Simulation summary

monoclinic ordered ZnTe0.5Se0.5 (space group No. 8) was studied in PBEsol (remark: doubtful), where its lattice parameter along the a axis equals 15.03 Å and its longest Se bond length in the first coordination shell equals 2.622 Å.
Within r2SCAN, monoclinic Ga2InP3 (space group No. 12) is found to have a lattice parameter along the a axis of 13.32 Å, a unit cell dimension b of 3.931 Å, a lattice parameter c of 11.27 Å, a D_calc of 4.348 g/cc, an avg. NN distance rNN of 2.320 Å and a conventional unit-cell parameter β of 116.0 deg.
MgWPd6 (space group P4/mmm) was studied in r2SCAN, where its lattice parameter along the a axis equals 3.908 Å, its lattice parameter c equals 7.853 Å, its D_calc equals 11.72 g/cc and its avg. NN distance rNN equals 2.725 Å.
Within r2SCAN, Ga2O3 (space group R3m) is found to have a lattice parameter along the a axis of 3.151 Å, a lattice parameter c of 17.91 Å, a D_calc of 6.063 g/cc, an avg. NN distance rNN of 1.946 Å, a minimum first-shell distance around O of 1.820 Å and a longest O bond length in the first coordination shell of 2.070 Å. Measurements on Ga2O3 (α, corundum, R-3c) find a density of 6.4666 g/cm³.
Within HSE06+D3, BClBrI (space group P21/m) (at 3 GPa) is found to have a lattice parameter along the a axis of 6.185 Å, a unit cell dimension b of 6.411 Å, a lattice parameter c of 6.170 Å, a D_calc of 3.906 g/cc, an avg. NN distance rNN of 1.857 Å and a minimum first-shell distance around B of 1.722 Å.
tetragonal FHg (space group No. 139) was studied in r2SCAN+rVV10, where its lattice parameter along the a axis equals 3.592 Å and its D_calc equals 10.26 g/cc. In the lab, FHg (I4/mmm) shows a = 3.673, c = 10.884 Å and a density of 8.73 g/cm³.
tetragonal AgI2Tl (space group No. 140) (pressure: 4 GPa) was studied in HSE06, where its lattice parameter along the a axis equals 8.033 Å, its lattice parameter c equals 7.479 Å, its D_calc equals 7.792 g/cc, its avg. NN distance rNN equals 2.993 Å, its minimum first-shell distance around Tl equals 3.474 Å and its longest Tl bond length in the first coordination shell equals 4.016 Å. When AgI2Tl (I4/mcm) at ambient pressure is measured, a = 8.34, c = 7.66 Å (diffraction).
tetragonal GeO4Ti (space group No. 119) (+1.2% isotropic strain within the (001) plane) was studied in PBEsol, where its lattice parameter along the a axis equals 3.746 Å, its lattice parameter c equals 9.558 Å, its D_calc equals 4.569 g/cc, its avg. NN distance rNN equals 1.905 Å, its minimum first-shell distance around Ti equals 1.939 Å and its longest Ti bond length in the first coordination shell equals 1.990 Å.